Ti4VAl2C3 (R-3m), B substituting for C (next to 3 Ti and 3 V), 1 in 12 by r2SCAN → unit-cell parameter a 3.046 Å, lattice parameter c 47.99 Å, mean dopant-site bond length (CN = 6) 2.129 Å, volume change per atom 0.547 %
ordered ZnSnAs<sub>1.5</sub>Sb<sub>0.5</sub> (C2, monoclinic) by r2SCAN → unit-cell parameter a 13.36 Å, lattice parameter b 5.983 Å, lattice parameter c 5.987 Å
ordered Ta<sub>0.5</sub>Nb<sub>0.5</sub>N (Imm2, orthorhombic) by PBEsol → unit-cell parameter a 2.887 Å, lattice parameter b 2.888 Å, lattice parameter c 10.22 Å, theoretical density 11.76 g/cm^3, avg. NN distance r<sub>NN</sub> 2.207 Å, shortest interatomic distance d<sub>min</sub> 2.201 Å
BaMgCu<sub>2</sub> (P6<sub>3</sub>/mmc, hexagonal), substitutional Ag on the Cu site (Ag<sub>Cu</sub>), 1 in 16 by r2SCAN → unit-cell parameter a 4.557 Å, lattice parameter c 11.18 Å, mean dopant-site bond length (CN = 6) 2.764 Å, volume change per atom 1.057 %
MgY3Cu8 (Cm), Pd substituting for Cu (site 3 of 4), 1 in 24 by r2SCAN → unit-cell parameter a 8.899 Å, lattice parameter b 5.154 Å, lattice parameter c 8.988 Å, mean dopant-site bond length (CN = 12) 2.837 Å, volume change per atom 0.464 %
U<sub>2</sub>Fe<sub>2</sub>Sn (P4/mbm, tetragonal) by PBEsol → unit-cell parameter a 7.173 Å, lattice parameter c 3.315 Å, theoretical density 13.76 g/cm^3, avg. NN distance r<sub>NN</sub> 2.657 Å, shortest interatomic distance d<sub>min</sub> 2.623 Å [expt.: a = 7.296 Å (X-ray diffraction)]
Cu2Ga2S3Te (C2), Zn substituting for Ga, 1 in 8 by r2SCAN → unit-cell parameter a 12.19 Å, lattice parameter b 5.464 Å, lattice parameter c 5.496 Å, mean dopant-site bond length (CN = 4) 2.403 Å, volume change per atom -0.148 %
HfZrTaSe<sub>6</sub>, two-dimensional (2D) nanosheet by r2SCAN → unit-cell parameter a 6.383 Å, z<sub>max</sub> − z<sub>min</sub> of the atomic positions 3.178 Å
InSiTe3 (P-31m), Rh substituting for Te, 1 in 18 by r2SCAN+D3(BJ) → unit-cell parameter a 6.960 Å, lattice parameter c 7.206 Å, avg. dopant–NN distance 2.419 Å, volume change per atom -2.456 %
ZnSnPSb (I2<sub>1</sub>2<sub>1</sub>2<sub>1</sub>, orthorhombic) by r2SCAN → unit-cell parameter a 5.957 Å, lattice parameter b 5.993 Å, lattice parameter c 12.02 Å
Ti<sub>13</sub>Nb<sub>3</sub> (Amm2, orthorhombic), substitutional Hf on the Ti site (Hf<sub>Ti</sub>) (site 1 of 7), 1 in 26 by r2SCAN → unit-cell parameter a 6.567 Å, lattice parameter b 8.909 Å, lattice parameter c 9.625 Å, mean dopant-site bond length (CN = 10) 2.933 Å, volume change per atom 0.971 %
KSO4 (P-1) by r2SCAN → unit-cell parameter a 5.089 Å, lattice parameter b 5.533 Å, lattice parameter c 7.043 Å [expt.: a = 5.115 Å (single crystal, single-crystal X-ray diffraction, on the paper's own axes)]
CaLaNi<sub>4</sub>In<sub>2</sub> (Pmm2, orthorhombic) by r2SCAN → unit-cell parameter a 4.056 Å, lattice parameter b 5.190 Å, lattice parameter c 7.091 Å
YFe<sub>6</sub>Si<sub>6</sub> (P6/mmm, hexagonal), substitutional Ga on the Si site (Ga<sub>Si</sub>) (site 2 of 3), 1 in 18 by r2SCAN → unit-cell parameter a 4.960 Å, lattice parameter c 7.959 Å, mean dopant-site bond length (CN = 6) 2.483 Å, volume change per atom 0.743 %
Sc<sub>3</sub>Pt<sub>2</sub>Au (P4/mmm, tetragonal), substitutional Pd on the Pt site (Pd<sub>Pt</sub>), 1 in 8 by r2SCAN → unit-cell parameter a 3.299 Å, lattice parameter c 10.08 Å, mean dopant-site bond length (CN = 8) 2.860 Å, volume change per atom 0.054 %
BeAg2GeO4 (I-4) by r2SCAN → unit-cell parameter a 4.959 Å, lattice parameter c 7.680 Å